DFT results

Calculations on anatase-type ZrO2 in I41/amd (-0.5% uniaxial strain along [001]) with LDA yield a mean electronic dielectric constant ε∞ of 4.477, an isotropically averaged refractive index n(λ → ∞) of 2.116 and a birefringence n∥ − n⊥ relative to the optic axis of -0.045. Experiment gives unstrained ZrO2 (baddeleyite, P21/c) a size of the birefringence of 0.07 (single crystal, at 589 nm). Experiment gives unstrained ZrO2 (phase not stated) an electronic permittivity of 4.8 (from refractive index squared) and a refractive index of 2.1 (at 633 nm).

Calculations on tetragonal perovskite SrRuO3 in #140 (+1.6% isotropic strain within the (001) plane) with PBEsol yield a cell length a of 5.570 angstrom, a lattice constant c of 7.803 angstrom, a theoretical density of 6.493 g/cm3, an average nearest-neighbour interatomic distance of 2.088 angstrom, a smallest first-neighbour distance of strontium of 2.539 angstrom and a longest Sr–X distance (X = first-shell neighbor) of 3.026 angstrom. Experiment gives unstrained SrRuO3 (orthorhombic perovskite, Pnma) a density of 6518 kg/m³.

Calculations on SrSi2 in #191 with r²SCAN yield a heat of formation of -0.35 eV per atom. In experiments on SrSi2 (I41/amd), the formation enthalpy is -120.9 kJ/mol (298 K, Knudsen effusion mass spectrometry and weight loss).

Calculations on CsAgO in I4/mmm with PBEsol yield a cell length a of 10.13 angstrom, a lattice constant c of 6.146 angstrom, a theoretical density of 5.406 g/cm3, an average nearest-neighbour interatomic distance of 2.338 angstrom, a smallest first-neighbour distance of cesium of 2.945 angstrom and a longest Cs–X distance (X = first-shell neighbor) of 3.081 angstrom. Experiment gives it a = 10.243, c = 6.168 Å (diffraction). Experiment gives CsAgO (KAgO type, I-4) a density of 5.26 g/cm³ (X-ray density).

With LDA+U, we obtain for CdI2-type MnI2 (at 8 GPa) (remark: not the ground state) an average volume per atom of 26.1 Å^3/atom.

Calculations on S in P3221 (+1.5% uniaxial strain along [1-100]) with PBE+D3(BJ) yield a lowest Γ-point phonon frequency excluding acoustic modes (imaginary reported as negative) of 131.6 1/cm.

Calculations on Li2NbBiO6 in #148 ((0001) in-plane biaxial strain of +2.25%, no out-of-plane cell relaxation) with HSE06@PBE yield a calculated E_gap of 2.42 eV.

With PBEsol, we obtain for Al3B5N8 in #8 (-1% [100] uniaxial strain) an average volume per atom of 7.5 Å^3/atom.

Calculations on AuSn2Sb2 in #15 with PBEsol yield a smallest first-neighbour distance of antimony of 2.847 angstrom and a longest Sb–X distance (X = first-shell neighbor) of 2.847 angstrom.

Calculations on FeSe2 in Pa-3 with PBEsol yield a theoretical density of 7.700 g/cm3, an average nearest-neighbour interatomic distance of 2.358 angstrom, a cell length a of 5.692 angstrom and an avg. NN distance at the Se site (4 neighbors) of 2.389 angstrom. As measured, FeSe2 (Pa-3) has a density of 7.34 g/cm³ (dzharkenite, pyrite type, from X-ray cell) and a = 5.776 Å (powder).

Calculations on YGaAlN3 in #9 with PBE yield an average volume per atom of 13.1 Å^3/atom.

Calculations on AuNi3 in Pmmm with PET-OMat-S (machine-learned potential) yield a polycrystalline shear modulus in the Voigt-Reuss-Hill approximation of 55.99 GPa, a Hill-averaged Young's modulus of 152.1 GPa, a νH of 0.358, a longitudinal wave speed cL in a polycrystal of 4.543 km s⁻¹, a polycrystalline transverse sound velocity of 2.134 km s⁻¹ and a θD^el of 307.4 K.

Calculations on TiN in #194 with PBEsol yield an average volume per atom of 9.6 Å^3/atom. In experiments on TiN (Fm-3m), the volume is 9.51 Å³/atom (diffraction).

Calculations on PtNiCu3 in #160 with PET-OMat-S (machine-learned potential) yield an average volume per atom of 12.6 Å^3/atom.

With PBE+D3(BJ), we obtain for 2H-WSSe in P63mc (+1.5% shear strain between [1-100] and [11-20]) (remark: without LO-TO splitting) a highest optical phonon frequency at Γ of 416 1/cm. In experiments on WSSe (Janus 2H-type monolayer, P3m1), the highest zone-centre phonon is 423 cm⁻¹ (monolayer, 10 K, Raman).

Calculations on Be4TeO7 in F-43m (at 3 GPa) with PBEsol yield a cell length a of 7.566 angstrom, a theoretical density of 4.226 g/cm3, an average nearest-neighbour interatomic distance of 1.646 angstrom, a smallest first-neighbour distance of tellurium of 1.924 angstrom, a longest Te–X distance (X = first-shell neighbor) of 1.924 angstrom and a volume change of -1.500 %. Experiment gives Be4TeO7 (F-43m) at ambient pressure a = 7.577 Å (diffraction). Experiment gives Be4TeO7 (cubic, F-43m) at ambient pressure a density of 4.2 g/cm³ (powder, measured density).

With SevenNet-0 (machine-learned potential), we obtain for K3Cu3As2 in R-3m (+3% biaxial strain in the (0001) plane, other dimensions held) a strain energy Es of 7.689 meV per atom and an avg. in-plane stress (+ = tension) of 1.571 GPa.

With optB88-vdW, we obtain for Sc2YAlN4 in #47 (at 5 GPa) a calculated E_gap of 0.23 eV.

With PBE, we obtain for Sn3Si2C3 in #38 (at 3 GPa) an electronic density of states near the Fermi level (within about 0.2 eV) of 0.382 states/eV per atom.

With PBEsol, we obtain for HfMnSi2 in Pmn21 an electronic density of states near the Fermi level (within about 0.2 eV) of 0.393 states/eV per atom, a spin polarization ratio near the Fermi energy of 51.44 % and a largest atomic spin magnetic moment of 1.093 μB.

Calculations on cubic BaZrO3 in #221 with LDA yield a static k value of 59.5. Measurements on it find a static permittivity of 39.

With r²SCAN, we obtain for ordered CdTe0.5Se0.5 in #8 (-3% [010] uniaxial strain) a direction-averaged hole mass mh (harmonic mean) of 0.238 m_e, a strain energy Es of 4.046 meV per atom and a uniaxial stress (tension positive) of -1.285 GPa.

Calculations on ordered Zr0.25Ti0.75O2 in #1 (+1% isotropic strain within the (001) plane) with GFN1-xTB (tight binding) (remark: doubtful: it relaxed to a cell whose proportions differ from the given one's by over 8%) yield a me* of 5.84 m_e.

With PBEsol, we obtain for an atomically thin sheet of ordered Ga0.5Al0.5Te (both in-plane lattice constants changed by -1.6%) (remark: doubtful) an E_vac − E_CBM of 3.65 eV.